{"formula": "ferroelectric orthorhombic HfO2 (100)", "case": "7.9 Å slab", "measured": "HfO2 (phase not stated): electron affinity = 2.7 eV", "xc": "PW91", "conduction band minimum below the vacuum level [eV]": 2.90}
{"formula": "orthorhombic GeS", "sg": "Pnma", "case": "sheet, 1 monolayer", "measured": "GeS (orthorhombic (GeS-type, Pnma)): ionisation energy = 5.7 eV (photoemission)", "xc": "vdW-DF-C09", "remark": "doubtful: it relaxed to a cell whose proportions differ from the given one's by over 8%", "ionization potential (IP) [eV]": 4.78}